GGA-PBE predicts that Sn_W in NbWCN (#156) (1 in 9) has an a-axis lattice constant of 2.985 Å, a cell length c of 5.579 Å, an average nearest-neighbor distance at the 6-coordinate dopant site of 2.305 Å and a ΔV_atom/V_atom of 1.641 %. GGA-PBEsol predicts that As_Si in CoNiSi4 (#123) (under -1% of biaxial strain in the (001) plane, 25% As) has an a-axis lattice constant of 3.733 Å, a cell length c of 5.672 Å, an average nearest-neighbor distance at the 4-coordinate dopant site of 2.373 Å and a ΔV_atom/V_atom of 4.791 %. GGA-PBE gives As_Te (next to 2 Hg and 2 Zn) in ordered Cd0.25Hg0.5Zn0.25Te (#25) (12.5% As) an a-axis lattice constant of 4.512 Å, a length of lattice vector b of 9.110 Å, a cell length c of 6.530 Å, an average nearest-neighbor distance at the 4-coordinate dopant site of 2.546 Å and a ΔV_atom/V_atom of -3.462 %. As measured, EuAgAs (P63/mmc) has a = 4.516, c = 8.107 Å. GGA-PBE predicts that EuAgAs (P63/mmc) has an a-axis lattice constant of 4.545 Å and a cell length c of 7.981 Å. GGA-PBE predicts that ordered Hf0.2Ti0.8N (#71) has an a-axis lattice constant of 3.054 Å, a length of lattice vector b of 4.322 Å, a cell length c of 15.27 Å, a D_calc of 7.250 g/cm^3, a mean nearest-neighbour (NN) spacing of 2.132 Å and a shortest interatomic contact of 2.115 Å. GGA-PBE gives Zn2SnGeN4 (Pc) an a-axis lattice constant of 5.399 Å, a length of lattice vector b of 6.670 Å, a cell length c of 5.699 Å, a D_calc of 6.118 g/cm^3, a mean nearest-neighbour (NN) spacing of 1.969 Å and a β (conventional cell) of 90.06 deg. GGA-PBE gives Na substituting for Rb (site 1 of 2) in Rb2Sn2O3 (R-3m) (1 in 8) an a-axis lattice constant of 6.172 Å, a cell length c of 15.64 Å, an average nearest-neighbor distance at the 6-coordinate dopant site of 2.923 Å and a ΔV_atom/V_atom of -0.323 %. GGA-PBE predicts that Al_Si in ordered Ge1.5Si1.5N4 (#146) (1 in 6) has an a-axis lattice constant of 9.503 Å, a cell length c of 5.823 Å, an average nearest-neighbor distance at the 4-coordinate dopant site of 1.890 Å and a ΔV_atom/V_atom of 1.548 %. r²SCAN gives Sb_Sn in ordered Si0.5Ge0.375Sn0.125 (#1) (1 in 4) an a-axis lattice constant of 3.981 Å, a length of lattice vector b of 6.930 Å, a cell length c of 6.976 Å, an average nearest-neighbor distance at the 4-coordinate dopant site of 2.611 Å and a ΔV_atom/V_atom of 0.153 %. GGA-PBEsol gives In_Sn (site 4 of 4) in ordered Sn0.8Ge0.2Se0.2Te0.8 (#8) (1 in 12) an a-axis lattice constant of 7.508 Å, a length of lattice vector b of 4.330 Å, a cell length c of 17.96 Å, an average nearest-neighbor distance at the 6-coordinate dopant site of 3.140 Å and a ΔV_atom/V_atom of -0.686 %. GGA-PBEsol gives Pb_Tl in Tl2CdGeTe4 (#121) (25% Pb) an a-axis lattice constant of 8.208 Å, a cell length c of 7.029 Å, an average nearest-neighbor distance at the 10-coordinate dopant site of 3.443 Å and a ΔV_atom/V_atom of -2.266 %. GGA-PBE gives TiWN2 (#8) an a-axis lattice constant of 7.489 Å, a length of lattice vector b of 2.878 Å and a cell length c of 7.482 Å. GGA-PBEsol gives ordered Hf0.5Ti0.5Si2 (#38) an a-axis lattice constant of 3.599 Å, a length of lattice vector b of 3.583 Å, a cell length c of 13.88 Å, a D_calc of 6.283 g/cm^3, a mean nearest-neighbour (NN) spacing of 2.521 Å and a shortest interatomic contact of 2.401 Å. GGA-PBE gives RuRh (#166) an a-axis lattice constant of 2.692 Å, a cell length c of 13.29 Å, a D_calc of 12.18 g/cm^3, a mean nearest-neighbour (NN) spacing of 2.692 Å and a shortest interatomic contact of 2.692 Å. GGA-PBEsol predicts that Cl_Te in a sheet of HfSeTe (1 in 12) has an a-axis lattice constant of 3.776 Å, a vertical distance between the top and bottom atoms of 3.416 Å, an average nearest-neighbor distance at the 3-coordinate dopant site of 2.655 Å and a relative change in area per atom of -1.019 %. Measurements on NbSe2 (P63/mmc) find a = 3.44 Å and a density of 6.3 g/cm³. PBE+D3(BJ) predicts that NbSe2 (P63/mmc) has an a-axis lattice constant of 3.423 Å, a cell length c of 12.57 Å, a D_calc of 6.530 g/cm^3, a mean nearest-neighbour (NN) spacing of 2.594 Å and an average interlayer spacing of 6.285 Å.